Sr₃Zn₂ (Cmmm) / r²SCAN / cell volume per atom: 36.4 A^3/atom
CaAg₃Ga₂ (P6/mmm) / r²SCAN / cell volume per atom: 19.8 A^3/atom
SrMg₂O₃ (Immm) / r²SCAN / cell volume per atom: 12.2 A^3/atom
Mo₃Ru (Pm3̄n) / r²SCAN / cell volume per atom: 15.2 A^3/atom
IrP3O9 (P-1) / r2SCAN+rVV10 / cell volume per atom: 13.4 A^3/atom
ordered In₀.₂₅Ga₀.₇₅As (P4̄3m) / r2SCAN+rVV10 / cell volume per atom: 23.9 A^3/atom
Rb2PdCl3F (Amm2) / optB86b-vdW / cell volume per atom: 27.6 A^3/atom
CuMg₂AlSe₄ (I4̄) / r²SCAN / cell volume per atom: 23.8 A^3/atom
Li₄Ca₃Ge₂N₆ (C2/m) / r²SCAN / cell volume per atom: 11.8 A^3/atom
Y₉Mg₄Co (P6₃/mmc) / r²SCAN / cell volume per atom: 28.3 A^3/atom
Cs₂CaSe₂ (Ibam) / r2SCAN+rVV10 / cell volume per atom: 41.1 A^3/atom
cubic MoF₆ / r2SCAN+D4 / cell volume per atom: 18.7 A^3/atom [experiment: MoF6 (Pnma): volume 14.84 Å³/atom (diffraction)]
Zn4In2O7 (P63/mmc) / r²SCAN / cell volume per atom: 12.6 A^3/atom
Zr4RhSi (P4/mcc) / r²SCAN / cell volume per atom: 19.6 A^3/atom
GeSbTe₃ (P3̄1m), no spin / r2SCAN+D4 / cell volume per atom: 33.2 A^3/atom
ordered IrBr₀.₅Cl₂.₅ (Cm) / r²SCAN / cell volume per atom: 24.2 A^3/atom
CrB-type YSi (Cmcm) / r2SCAN+rVV10 / cell volume per atom: 21.6 A^3/atom
EuTb2S4 (I-42d) / r²SCAN / cell volume per atom: 21.6 A^3/atom
Mg3BiSb (P3m1) / r2SCAN+rVV10 / cell volume per atom: 26.7 A^3/atom
Hf₄ZrC₄ (I4/m) / r²SCAN / cell volume per atom: 14.0 A^3/atom
Ba2YInSe5 (Cmc21) / HSE06 / cell volume per atom: 30.4 A^3/atom [experiment: volume 29.37 Å³/atom (153 K, diffraction)]
Hg2CdTeSe2 (I-4m2) / HSEsol / cell volume per atom: 30.0 A^3/atom
cubic KTaO₃ / r²SCAN / cell volume per atom: 12.7 A^3/atom [experiment: volume 12.69 Å³/atom (298 K, diffraction)]
Pd₅Pt₅Cu₂ (C2/m) / r²SCAN / cell volume per atom: 14.6 A^3/atom
La3Sb2S (Fddd) / r2SCAN+rVV10 / cell volume per atom: 31.5 A^3/atom
ordered Mg₀.₅Hg₀.₅Te (I4̄2d) / HSE06 / cell volume per atom: 34.7 A^3/atom
Sc3SnC (Pm-3m) / r²SCAN / cell volume per atom: 18.5 A^3/atom
GeSe₂ (Ibam) / HSE06+D3 / cell volume per atom: 27.4 A^3/atom
zincblende ZnS (F4̄3m) / r2SCAN+rVV10 / cell volume per atom: 19.4 A^3/atom [experiment: volume 19.78 Å³/atom (diffraction)]
YTa3O9 (P21/m) / r²SCAN / cell volume per atom: 12.4 A^3/atom
Y3Se2S2 (C2/m) / r²SCAN / cell volume per atom: 25.6 A^3/atom
ZrSi2-type HfGe₂ / r²SCAN / cell volume per atom: 17.8 A^3/atom [experiment: volume 18.03 Å³/atom (diffraction)]